* C16H6F4N2O2 in P21/c, at 4 GPa: HISS calculated energy band gap 1.83 eV
* C10H12As2O8S2 in P-1: HSE06+D3(BJ) (remark: doubtful: the cell isn't fully relaxed) calculated energy band gap 1.89 eV
* LaGaO3 (lanthanum gallate) in Pm-3m: r2SCAN calculated energy band gap 3.87 eV [expt.: LaGaO3 (orthorhombic perovskite, Pnma): band gap 4.4 eV]
* MnCdTe2 in Cm: HSE06 calculated energy band gap 2.10 eV [expt.: MnCdTe2 (alloy, F-43m): band gap 2.1 eV (293 K, optical absorption edge)]
* LiYBaSe3 in P2_1/m: GW (G₀W₀@PBE) calculated energy band gap 2.55 eV
* Ca2IrZnC in P4/mmm, at 10 GPa: SCAN calculated energy band gap 0.00 eV
* YPt2NiGa4 in R-3m: r²SCAN+rVV10 calculated energy band gap 0.00 eV
* Ir2Ca5BaO12 in P1: r2SCAN calculated energy band gap 0.70 eV
* BiSc2LiO6 in R3, (0001) in-plane biaxial strain of -1.5%: HISS calculated energy band gap 4.80 eV
* ordered Sn0.625Ge0.375O in P4mm: HSE06@PBE calculated energy band gap 0.68 eV
* Hg5SSeTe3 in R3m, +0.8% biaxial strain in the (0001) plane: HSE06 calculated energy band gap 0.00 eV
* In2Au3 in Fddd: r²SCAN-L calculated energy band gap 0.00 eV
* Ir2Co3Ag in P3m1: PBEsol+SOC calculated energy band gap 0.00 eV
* PbSrPCl in Pmm2: evGW0@r²SCAN calculated energy band gap 1.50 eV
* C23H25NO4 in P-1, P = 2 GPa: HISS calculated energy band gap 2.85 eV
* Pd4MnTiHf6 in I4mm: PBEsol+DMFT (remark: not the ground state) calculated energy band gap 0.00 eV
* CsBr3 (cesium tribromide) in R-3m: HSE06 calculated energy band gap 3.39 eV
* hexagonal strontium nickelate in P6_3/mmc: LDA calculated energy band gap 1.13 eV
* Zn4AuLi3Pd4Ba4 in R3m: HSE06 calculated energy band gap 0.00 eV
* C10H10F2CdN6O2 in P-1: GW (G₀W₀@r²SCAN) calculated energy band gap 5.47 eV
* ordered Mg0.125Zn0.875O in Cm, (100) in-plane biaxial strain of -1.6%: HSE06@PBE calculated energy band gap 2.85 eV
* C2Cl4N3P in Cmcm, (001) in-plane biaxial strain of +1%: M06-2X calculated energy band gap 7.59 eV
* C14H14N4O4 in P-1, at 2 GPa: RS-DDH calculated energy band gap 4.22 eV
* Mo2V2SeTe7 in P3m1, fixed W2Mo2SeTe7 cell: rev-vdW-DF2 calculated energy band gap 0.00 eV